DFT results

tetragonal TiRh2Sn (I4/mmm) / PET-MAD-S 1.6 (machine-learned potential) / elastic stiffness c44 64.65 GPa / VRH Poisson's ratio 0.328 / aggregate compressional wave velocity V_P 5.161 km s⁻¹ / aggregate shear-wave velocity V_S 2.614 km s⁻¹ / Debye temperature derived from elastic moduli 349.4 K
tetragonal AgSbF4 (P4/mmm) / DFT (PBEsol) / elastic stiffness c44 14.39 GPa / VRH Poisson's ratio 0.368 / aggregate compressional wave velocity V_P 4.428 km s⁻¹ / aggregate shear-wave velocity V_S 2.025 km s⁻¹ / Debye temperature derived from elastic moduli 279.0 K
tetragonal Zr2TiNbN4 (P4mm) / MACE-MPA-0 (machine-learned potential) / elastic stiffness c44 73.90 GPa / VRH Poisson's ratio 0.320 / aggregate compressional wave velocity V_P 7.687 km s⁻¹ / aggregate shear-wave velocity V_S 3.955 km s⁻¹ / Debye temperature derived from elastic moduli 586.0 K
PtGaAl4 (I41/amd) / PET-OMat-S (machine-learned potential) / elastic stiffness c44 60.55 GPa / VRH Poisson's ratio 0.259 / aggregate compressional wave velocity V_P 5.221 km s⁻¹ / aggregate shear-wave velocity V_S 2.977 km s⁻¹ / Debye temperature derived from elastic moduli 376.3 K
Y5Ir4Ni (P4/mmm) / SevenNet-0 (machine-learned potential) / elastic stiffness c44 29.60 GPa / VRH Poisson's ratio 0.388 / aggregate compressional wave velocity V_P 3.788 km s⁻¹ / aggregate shear-wave velocity V_S 1.620 km s⁻¹ / Debye temperature derived from elastic moduli 200.1 K
tetragonal Mo5B2P (I4/mcm) / PET-OMat-S (machine-learned potential) / elastic stiffness c44 124.1 GPa / VRH Poisson's ratio 0.317 / aggregate compressional wave velocity V_P 6.834 km s⁻¹ / aggregate shear-wave velocity V_S 3.540 km s⁻¹ / Debye temperature derived from elastic moduli 508.9 K [lab value: Debye temperature = 501 K (tetragonal Cr5B3 type, ceramic, calorimetric, heat capacity)]
trigonal Sn3S4Se2 (P3m1) / MACE-MPA-0+D3(BJ) (machine-learned potential) / elastic stiffness c44 9.78 GPa / VRH Poisson's ratio 0.249
tetragonal Fe2CoPtNi2 (P4mm) / MACE-MPA-0 (machine-learned potential) / elastic stiffness c44 106.0 GPa / VRH Poisson's ratio 0.329 / aggregate compressional wave velocity V_P 5.116 km s⁻¹ / aggregate shear-wave velocity V_S 2.583 km s⁻¹ / Debye temperature derived from elastic moduli 374.3 K
LaIr2Ga2 (P4/nmm) / PET-OMAD-S (machine-learned potential) / elastic stiffness c44 13.78 GPa / VRH Poisson's ratio 0.424 / aggregate compressional wave velocity V_P 3.745 km s⁻¹ / aggregate shear-wave velocity V_S 1.362 km s⁻¹ / Debye temperature derived from elastic moduli 174.0 K
rhombohedral Y5N (R-3m) / PET-OMAD-S (machine-learned potential) / elastic stiffness c44 19.34 GPa / VRH Poisson's ratio 0.254 / aggregate compressional wave velocity V_P 4.199 km s⁻¹ / aggregate shear-wave velocity V_S 2.411 km s⁻¹ / Debye temperature derived from elastic moduli 271.2 K
SrPdP (I41md) / PET-OMAD-S (machine-learned potential) / elastic stiffness c44 37.66 GPa / VRH Poisson's ratio 0.299 / aggregate compressional wave velocity V_P 4.748 km s⁻¹ / aggregate shear-wave velocity V_S 2.541 km s⁻¹ / Debye temperature derived from elastic moduli 305.6 K
tetragonal MgHfBi (I4/mmm) / MACE-MPA-0 (machine-learned potential) / elastic stiffness c44 12.97 GPa / VRH Poisson's ratio 0.347
rhombohedral LuScO2 (R-3m) / MACE-MPA-0 (machine-learned potential) / elastic stiffness c44 51.98 GPa / VRH Poisson's ratio 0.296
tetragonal Ag5Cu4 (I4/mmm) / MACE-MPA-0 (machine-learned potential) / elastic stiffness c44 51.12 GPa / VRH Poisson's ratio 0.367 / aggregate compressional wave velocity V_P 3.714 km s⁻¹ / aggregate shear-wave velocity V_S 1.701 km s⁻¹ / Debye temperature derived from elastic moduli 229.4 K
tetragonal La2RhPt3Si4 (P-4m2) / DFT (PBEsol) / elastic stiffness c44 83.82 GPa / VRH Poisson's ratio 0.362
orthorhombic LuTi2Ir2 (Fmmm) / SevenNet-0 (machine-learned potential) (remark: doubtful: it relaxed to a cell whose proportions differ from the given one's by over 8%) / elastic stiffness c44 35.26 GPa / VRH Poisson's ratio 0.395 / aggregate compressional wave velocity V_P 3.925 km s⁻¹ / aggregate shear-wave velocity V_S 1.637 km s⁻¹ / Debye temperature derived from elastic moduli 208.1 K
rhombohedral LiFeHf2O6 (R3) / r2SCAN meta-GGA / elastic stiffness c44 56.71 GPa / maximum local spin moment 4.069 μ_B / VRH Poisson's ratio 0.299 / aggregate compressional wave velocity V_P 5.593 km s⁻¹ / aggregate shear-wave velocity V_S 2.995 km s⁻¹ / Debye temperature derived from elastic moduli 443.1 K
Zr6InC (R-3) / PET-OMAD-S (machine-learned potential) / elastic stiffness c44 49.11 GPa / VRH Poisson's ratio 0.292 / aggregate compressional wave velocity V_P 4.949 km s⁻¹ / aggregate shear-wave velocity V_S 2.683 km s⁻¹ / Debye temperature derived from elastic moduli 327.0 K
SnPtGe (F-43m) / optB88-vdW / elastic stiffness c44 7.90 GPa / VRH Poisson's ratio 0.431 / aggregate compressional wave velocity V_P 3.299 km s⁻¹ / aggregate shear-wave velocity V_S 1.151 km s⁻¹ / Debye temperature derived from elastic moduli 139.0 K
rhombohedral Al6PAs5 (R3) / PET-OMAD-S+D3(BJ) (machine-learned potential) / elastic stiffness c44 29.19 GPa / maximum zone-centre vibrational frequency of the computational cell 416.0 cm-1 / VRH Poisson's ratio 0.291 / Vickers hardness (empirical model) 5.390 GPa / aggregate compressional wave velocity V_P 5.800 km s⁻¹ / aggregate shear-wave velocity V_S 3.150 km s⁻¹
cubic TiMo2Al (F-43m) / DFT (PBEsol) / elastic stiffness c44 92.01 GPa / VRH Poisson's ratio 0.389
tetragonal TaMoO4 (I41md) / PET-OMat-S (machine-learned potential) (remark: doubtful: it relaxed to a cell whose proportions differ from the given one's by over 8%) / elastic stiffness c44 82.75 GPa / VRH Poisson's ratio 0.318 / aggregate compressional wave velocity V_P 6.446 km s⁻¹ / aggregate shear-wave velocity V_S 3.329 km s⁻¹ / Debye temperature derived from elastic moduli 478.9 K
hexagonal Ba2AgAuAs2 (P-6m2) / PET-OMat-S (machine-learned potential) / elastic stiffness c44 23.59 GPa / VRH Poisson's ratio 0.257 / aggregate compressional wave velocity V_P 3.485 km s⁻¹ / aggregate shear-wave velocity V_S 1.992 km s⁻¹ / Debye temperature derived from elastic moduli 215.9 K
ZrPd3 (I4/mmm) / PET-OMat-S (machine-learned potential) / elastic stiffness c44 86.23 GPa / VRH Poisson's ratio 0.324 / aggregate compressional wave velocity V_P 4.895 km s⁻¹ / aggregate shear-wave velocity V_S 2.498 km s⁻¹ / Debye temperature derived from elastic moduli 327.5 K
rhombohedral V7Co6 (R-3m) / MACE-MPA-0 (machine-learned potential) / elastic stiffness c44 62.97 GPa / VRH Poisson's ratio 0.317 / aggregate compressional wave velocity V_P 6.197 km s⁻¹ / aggregate shear-wave velocity V_S 3.207 km s⁻¹ / Debye temperature derived from elastic moduli 467.9 K
MoCo3Ge4 (R3) / PET-OMat-S (machine-learned potential) / elastic stiffness c44 69.17 GPa / maximum zone-centre vibrational frequency of the computational cell 298.4 cm-1 / VRH Poisson's ratio 0.313 / aggregate compressional wave velocity V_P 5.252 km s⁻¹ / aggregate shear-wave velocity V_S 2.738 km s⁻¹ / Debye temperature derived from elastic moduli 382.2 K
tetragonal Ca4GeS5 (I4) / PET-OMat-S (machine-learned potential) / elastic stiffness c44 27.05 GPa / VRH Poisson's ratio 0.228 / aggregate compressional wave velocity V_P 5.976 km s⁻¹ / aggregate shear-wave velocity V_S 3.546 km s⁻¹ / Debye temperature derived from elastic moduli 410.5 K
α-rubidium azide / PET-OMat-S (machine-learned potential) / elastic stiffness c44 7.68 GPa / VRH Poisson's ratio 0.268 / aggregate compressional wave velocity V_P 3.449 km s⁻¹ / aggregate shear-wave velocity V_S 1.943 km s⁻¹ / Debye temperature derived from elastic moduli 238.1 K
rhombohedral CsRbO (R3m) / SevenNet-l3i5 (machine-learned potential) / elastic stiffness c44 0.51 GPa / VRH Poisson's ratio 0.305
rhombohedral AuSn2Bi (R3m) / MACE-MPA-0 (machine-learned potential) / elastic stiffness c44 16.51 GPa / VRH Poisson's ratio 0.410 / aggregate compressional wave velocity V_P 2.575 km s⁻¹ / aggregate shear-wave velocity V_S 1.004 km s⁻¹ / Debye temperature derived from elastic moduli 111.6 K
hexagonal TiPdIn (P-62m) / MACE-MPA-0 (machine-learned potential) / elastic stiffness c44 38.02 GPa / VRH Poisson's ratio 0.350 / aggregate compressional wave velocity V_P 4.381 km s⁻¹ / aggregate shear-wave velocity V_S 2.105 km s⁻¹ / Debye temperature derived from elastic moduli 270.3 K
Fe6Co (R-3) / EAM (force field) / elastic stiffness c44 66.78 GPa / VRH Poisson's ratio 0.307 / aggregate compressional wave velocity V_P 5.900 km s⁻¹ / aggregate shear-wave velocity V_S 3.111 km s⁻¹ / Debye temperature derived from elastic moduli 457.1 K